Simulation summary

| Compound | Space group | measured | Theory | Result |
|---|---|---|---|---|
| C18H20CuN6O8 | P-1 | - | r²SCAN+rVV10 | hole mass (at 2° from a) 11 m_e |
| Cl6NaNiTl | P-31c | - | r²SCAN+U+rVV10 | other spins edge below the valence band top 0.11 eV; other spins edge above the conduction band bottom 0.04 eV |
| C5H2Cl2N4 | P212121 | - | r²SCAN+rVV10 | nearest neighbours (H–N) 1.05 Å; nearest neighbours (C–H) 1.08 Å; nearest neighbours (C–N) 1.32 Å; nearest neighbours (C–Cl) 1.72 Å |
| In3PaSn2Te6 | C2/m | - | r²SCAN+rVV10 | nearest neighbours (Pa–Te) 3.01 Å; nearest neighbours (Sn–Te) 3.16 Å; nearest neighbours (In–Te) 3.28 Å |
| BiOS | I4/mmm | - | r²SCAN+rVV10 | electron mass (in the ab plane) 0.24 m_e; electron mass (along c) 1.6 m_e |
| Sc3Ag2Sn4 | C2/m | - | r²SCAN | elastic constant (C44) 49.3 GPa; elastic constant (C55) 45.4 GPa; elastic constant (C66) 33.5 GPa; elastic constant (C15) -0.8 GPa; elastic constant (C25) -4.5 GPa; elastic constant (C35) -2.0 GPa |
| Ag2Al4Ba | Cmmm | - | r²SCAN | bulk modulus 60 GPa |
| AuCuS | Cmcm | - | r²SCAN | hole mass (along b) 0.82 m_e; hole mass (along a) 0.86 m_e; hole mass (along c) 2.7 m_e |
| Ir2SiTa | Cmcm | - | r²SCAN | reflectance (450 nm) 51 %; reflectance (550 nm) 53 %; reflectance (633 nm) 55 %; reflectance (650 nm) 55 % |
| Ra(OH)At·4H2O | P-1 | - | r²SCAN+rVV10 | electrons per atom (filled shells, O 2p) 5.1; band centre from the valence band top (filled shells, O 2p) -4.60 eV; electrons per atom (filled shells, H 1s) 0.4; band centre from the valence band top (filled shells, H 1s) -7.52 eV; electrons per atom (filled shells, At 6p) 5.6; band centre from the valence band top (filled shells, At 6p) -0.75 eV |
| IrNi3Pt4 | I4/mmm | - | r²SCAN | nearest neighbours (Ni–Pt) 2.62 Å; nearest neighbours (Ir–Pt) 2.70 Å |
| I4InNa | P21/c | volume = 42.34 Å³/atom (diffraction) | r²SCAN+rVV10 | volume 41.0 Å³ per atom |
| Ba3GaS4Br | Pnma | - | r²SCAN+rVV10 | field gradient Vzz (Ga) -2.79 ×10²¹ V/m²; field gradient's asymmetry (Ga) 0.20; quadrupole coupling size (Ga) 11.5 MHz; highest NQR line (Ga) 5.81 MHz; field gradient Vzz (Br) 4.41 ×10²¹ V/m²; field gradient's asymmetry (Br) 0.86 |
| La2MgS4 | Pnma | - | r²SCAN+rVV10 | elastic constant (C44) 17.8 GPa; elastic constant (C55) 20.2 GPa; elastic constant (C66) 20.9 GPa |
| Ga8Mg | I4/mmm | - | r²SCAN | resistivity times mean free path along worst axis 8.07 ×10⁻¹⁶ Ω m² |
| EuHo2S4 | Pnma | - | r²SCAN | largest spin moment within a sphere without the 4f moments of Ho 6.84 μB; best other order less best altermagnet -0.4 meV per magnetic atom |